Calculated properties

According to DFT-PBE, HfZrO4 in P4/mmm (at 2 GPa) has a cell volume per atom of 10.9 A^3/atom. According to DFT (LDA), InBN2 in P-6m2, No. 187 has a cell volume per atom of 11.1 A^3/atom. At the optB88-vdW level, bcc Mo shows a cell volume per atom of 15.8 A^3/atom. In experiments on it, the volume is 15.59 Å³/atom (diffraction). According to DFT-PBE, Na3CuCl4 in P-43m has a cell volume per atom of 27.3 A^3/atom. At the revPBE level, ordered CdS0.2Se0.4Te0.4 in R3m, No. 160 shows a cell volume per atom of 32.0 A^3/atom. According to DFT-PBEsol, ordered AgTa0.5Nb0.5O3 in R3, No. 146 has a cell volume per atom of 12.0 A^3/atom. At the DFT-PBEsol level, Ti4ScHf3Si8 in Pm, No. 6 (+1.6% biaxial strain in the (001) plane) shows a cell volume per atom of 16.1 A^3/atom. According to PET-MAD-S 1.6 (machine-learned potential), In6P5As in P3m1 has a cell volume per atom of 26.1 A^3/atom. According to DFT-PBE, SbO2Br in P4/mmm, No. 123 (remark: doubtful) has a cell volume per atom of 20.7 A^3/atom. According to PET-OMAD-S (machine-learned potential), diamond cubic Si has a cell volume per atom of 20.1 A^3/atom. When it is measured, the volume is 20.02 Å³/atom (diffraction). According to DFT-PBE, TiTaO4 in Cmmm, No. 65 has a cell volume per atom of 11.5 A^3/atom. According to RPBE, GaCsS2-mC16 in C2/c, No. 15 (-1.2% biaxial strain in the (001) plane) has a cell volume per atom of 35.8 A^3/atom. In the lab, unstrained GaCsS2 (C2/c) shows a volume of 30.83 Å³/atom (diffraction).